Formula	Symmetry	System	experimental value	Method	Remark	Result
MnP-type NiSi	Pnma	+0.8% biaxial strain parallel to (001)	-	PBE	-	first-shell Ni bond distance (max.) 2.706 Å; ε⊥ (normal to the (001) plane) -0.836 %
ZrGeO4	I-4m2	-	-	r2SCAN	-	average electron effective mass 0.59 mₑ
Tl3AsSe2S	Cm	+0.75% biaxial strain in the (001) plane	-	PBEsol	-	first-shell As bond distance (max.) 2.428 Å; ε⊥ (normal to the (001) plane) -0.831 %
ordered Zr0.25Ti0.75O2	Immm	-1% biaxial strain parallel to (001)	-	PBEsol	-	mh* (harmonic average over directions) 2.407 mₑ; ΔE vs. the undeformed cell 4.626 meV per atom; half-trace of the in-plane stress tensor (compression negative) -6.484 GPa
HfZrSe4	C2/m	+6.75% shear strain between [010] and [001]	-	PBE+D3(BJ)	without LO-TO splitting	highest Γ-point phonon frequency 239 cm^-1
Sr2HfPbO6	Fm-3m	-	-	MACE-MPA-0 (machine-learned potential)	-	bulk modulus 144 GPa
Ge5Si9	Cm	[001], [010] shear strain component = +1.2%	-	Tersoff (force field)	-	ΔE vs. the undeformed cell 0.610 meV per atom; shear stress τ 0.789 GPa
Ba2TiSnO6	Amm2	+2% strain applied along the [001] axis	-	PBE0	-	calculated energy band gap 4.44 eV
TaVN2	P4/mmm	-	-	LDA	-	D(E) averaged from about 0.2 eV below to about 0.2 eV above EF 0.736 states/eV per atom; ⟨vF⟩ 4.888 10⁵ m/s
YSe	Fm-3m	at the lattice parameters of YS	-	WC	-	D(E) averaged from about 0.2 eV below to about 0.2 eV above EF 0.416 states/eV per atom; ⟨vF⟩ 9.737 10⁵ m/s
rocksalt LaAs	Fm-3m	-	-	revPBE+D3(BJ)	doubtful	D(E) averaged from about 0.2 eV below to about 0.2 eV above EF 0.115 states/eV per atom
In2B4N5P	P3m1	-	-	LDA	-	D(E) averaged from about 0.4 eV below to about 0.4 eV above EF 0.322 states/eV per atom
ZrC	P63mc	-2% biaxial strain parallel to (0001)	unstrained ZrC (Fm-3m): volume = 12.98 Å³/atom (298 K, diffraction)	PBEsol	-	cell volume per atom 15.8 Å³ per atom
InSbO4	P3121	-	-	HSE06@PBE	-	calculated energy band gap 3.33 eV
ε-FeSi	-	ε_biax = +1.6% in the (001) plane, all other strains zero	-	PBEsol	-	lowest ω_opt(Γ) (< 0 if imaginary) 202.5 cm^-1
Al5PAs4	R3m	+0.5% biaxial strain in the (0001) plane	-	PBEsol	-	lattice parameter a 4.007 Å; c lattice constant 48.69 Å; density 3.425 g/cc; mean nearest-neighbour distance 2.436 Å; shortest As–X distance (X in the first shell) 2.456 Å; first-shell As bond distance (max.) 2.460 Å